We ran r²SCAN on LiAlC (space group Pnma, orthorhombic) and found that its ΔHf is -0.2 eV atom⁻¹.
Experiment gives NiMnO3 (rhombohedral, R-3) a band gap of 2.2 eV (nanostructure, UV-visible absorption). We ran HSE06 on ilmenite-type NiMnO3 (space group R-3, rhombohedral) and found that its calculated direct gap Eg^dir is 3.42 eV.
When CaLu2O4 (space group Fd-3m, cubic) is calculated with r²SCANh, the calculated band-gap energy is 5.2 eV.
When PbAuO2 (space group P-1, triclinic) is calculated with HSE06, the calculated band-gap energy is 1.3 eV.
We ran r²SCAN on K3OsNb2O9 (space group P-3m1, trigonal) and found that its ΔHf is -2.3 eV atom⁻¹.
When strontium gallium tantalate (space group I4/m, tetragonal) is calculated with r²SCAN, the ion-clamped dielectric constant (r²SCAN) is 4.17.
We ran PBE on LiCrS2 (space group P-3m1, trigonal) and found that its total magnetic moment per atom is 0.0 μ_B/atom.
We ran r²SCAN on Cs2Cu4ClF11 (space group C2, monoclinic) and found that its ΔHf is -2.0 eV atom⁻¹.
When krettnichite (PbMn2V2O8(OH)2) is calculated with r²SCAN+rVV10, the V/N is 12 A^3/atom.
When ordered Hf0.5Zr0.5V2 (space group F-43m, cubic) is calculated with PBEsol, the density ρ is 8.30 g/cm3 and the D(EF) is 1.88 per eV per atom.
When Be3MnN3 (space group Cmcm, orthorhombic) is calculated with r²SCAN, the ΔHf is -0.9 eV atom⁻¹.
Experimentally, La3Rh4Ge4 (Immm) has a density of 8.32 g/cm³ (U3Ni4Si4 type). We ran r²SCAN on La3Rh4Ge4 (space group Immm, orthorhombic) and found that its density ρ is 8.24 g/cm3, its ΔE vs. competing phases is -17 meV atom⁻¹, its cohesive energy per atom is 5.45 eV atom⁻¹ and its D(EF) is 0.48 per eV per atom.